First-principles data

Within r²SCAN, HoWC2 (Pnma) is found to have a highest Γ-point phonon frequency without LO–TO splitting of 774 1/cm, a lowest optical phonon frequency of 86 1/cm and an RMS phonon frequency of 414 1/cm.
Within r²SCAN, ScCuBa2O4(101) (P4/mmm) is found to have a surface energy σ of 0.89 J m-2.
ordered CuIn0.5Al0.5Te2 (I-42m) (temperature: 300) was studied in r2SCAN+rVV10, where its largest principal value of the r2SCAN BTE lattice thermal conductivity tensor at 300 K equals 9.15 W/(m·K), its isotopically pure average lattice thermal conductivity at 300 K (r2SCAN, BTE) equals 8.78 W/(m·K), its Γ_4ph/Γ_total of heat-carrying phonons at 300 K (r2SCAN, BTE) equals 17.0 %, its phonon mean free path at 50% cumulative lattice thermal conductivity at 300 K (BTE, r2SCAN) equals 172.5 nm, its r2SCAN-BTE κl ∥ a at 300 K equals 9.15 W/(m·K) and its b-axis lattice thermal conductivity at 300 K from the Boltzmann transport equation with r2SCAN equals 9.15 W/(m·K).
Within HSE, Cr2SiO4 (Fddd) (temperature: 600) is found to have a 4-phonon scattering normalised by total scattering for heat-transporting modes at 600 K (phonon Boltzmann equation, HSE06 hybrid DFT) of 17.9 % and a phonon MFP at 50% of cumulative κL at 600 K from the HSE06 Boltzmann transport equation of 17.3 nm.
Within Meep, on PBEsol, Au7Cu3 (P4/mmm) (gap: HSE06, wavelength: 193, period: 100, width: 30, height: 150) is found to have a wire-grid polarization extinction ratio (PER) at 193 nm of 20.1 dB and a wire-grid pass-axis transmission (193 nm) of 27 %.
Bi2ZnRa (I4/mmm) was studied in r2SCAN+rVV10, where its total magnetic moment per atom equals 0.00 μB per atom.
Within r²SCAN, the (100) surface of ZnGa3ON3 (P1) is found to have a surface energy σ of 1.65 J m-2.
D022 Pd3Nb was studied in r²SCAN, where its calculated density equals 11.21 g/cm3, its energy relative to competing phases equals -41 meV atom⁻¹, its cohesive energy (E_coh) equals 5.12 eV atom⁻¹ and its total density of states (TDOS) at EF equals 0.46 per eV per atom.
chalcopyrite InLiSe2(102) was studied in r²SCAN, where its surface energy σ equals 0.49 J m-2.
Within Boltzmann equation in r2SCAN, LiSmS2 (R-3m) is found to have a mean relative phonon linewidth at 300 K (BTE, r2SCAN) of 21.00 %.
In2BaO4 (P21/c) was studied in r²SCAN, where its formation energy per atom equals -2.15 eV atom⁻¹.
Within r²SCAN, NaP5 (Pnma) is found to have a calculated density of 2.33 g/cm3, an energy relative to competing phases of 10 meV atom⁻¹ and a cohesive energy (E_coh) of 3.25 eV atom⁻¹.
Within r2SCAN+rVV10, InTm3O (Pm-3m) (remark: 4f levels left out) is found to have a calculated bandgap of 0.00 eV.
Within HSE, CaMnSi2O6 (C2/c) is found to have a double refraction at 193 nm calculated from HSE06 hybrid-functional bands of 0.028 and a HSE06 refractive index at 193 nm of 1.90.
Within r2SCAN+rVV10, Bi3Te2 (R-3m) is found to have a volume of 34.2 A^3/atom.
Ta2HfC3 (P-3m1) was studied in r²SCAN, where its formation energy per atom equals -0.85 eV atom⁻¹.
Within r2SCAN+rVV10, monazite-type SrSeO4 is found to have a shear modulus μ of 33 GPa and an elastic modulus (E) of 84 GPa.
SrHgCl4 (I41/a) was studied in r²SCAN, where its total magnetic moment per atom equals 0.00 μB per atom.
Experiment gives ZnTe (F-43m) an electronic permittivity of 7.28. Within r²SCAN, wurtzite ZnTe (P63mc) is found to have an ε_elec from r2SCAN of 7.64.
rocksalt ZrB was studied in r²SCAN, where its total magnetic moment per atom equals 0.00 μB per atom.
BiPd4Mg3 (Im-3m) was studied in r2SCAN+rVV10, where its formation energy per atom equals -0.55 eV atom⁻¹.
Within r²SCAN, Mn3TlS6(0001) (P-3m1) is found to have a surface energy σ of 0.04 J m-2.
SnCu2BaSe4 (Ama2) was studied in strained cells' stresses (r2SCAN+rVV10), where its longitudinal modulus used as AMSET input equals 74 GPa.
Experiment gives Hf (hcp, P63/mmc) a work function of 3.9 eV (photoemission). Hf(10-11) (P6/mmm) was studied in r²SCAN, where its WF equals 3.95 eV.
Within r²SCAN, GaCu2BSe4 (I-4) is found to have a calculated density of 5.63 g/cm3, an energy relative to competing phases of 36 meV atom⁻¹ and a cohesive energy (E_coh) of 3.74 eV atom⁻¹.
CuCa2O3 (Immm) was studied in r2SCAN+U, where its formation energy per atom equals -2.48 eV atom⁻¹.
InSe2 (C2/m) was studied in AMSET without the carriers' screening of phonons (r2SCAN's bands fitted to HSE06's, with spin-orbit coupling), where its polar optical phonon (POP) fraction of intrinsic electron scattering at 600 K equals 96 %, its n-type power factor anisotropy at 600 K (AMSET, best-axis peak over worst-axis value at the same doping) equals 2.1, its n-type PF_max at 600 K (AMSET, best axis) equals 9.3 μW/(cm K²), its AMSET n-type conductivity at 600 K for n = 10¹⁹ cm⁻³ equals 136 S/cm and its electron drift mobility μ computed using AMSET at a carrier density of 10¹⁹ cm⁻³ and 600 K equals 85 cm²/(V s).
Within HSE, K2Sb4O11 (C2/m) is found to have a calculated bandgap of 3.96 eV.
Within r²SCAN, Al9Fe2Ba(10-10) (P6/mmm) is found to have a WF of 3.50 eV.
Within r2SCAN, with independent particles, GaFe3Si2 (P-3m1) is found to have an imaginary part of the film's refractive index at 365 nm of 2.42 and a film refractive index at 365 nm of 2.02.
Within r²SCAN, ScBiSe(001) (P4/nmm) is found to have a surface energy σ of 0.34 J m-2.
Within r²SCAN, IrCa2O5(210) (Pnma) is found to have an ionization energy of 5.48 eV.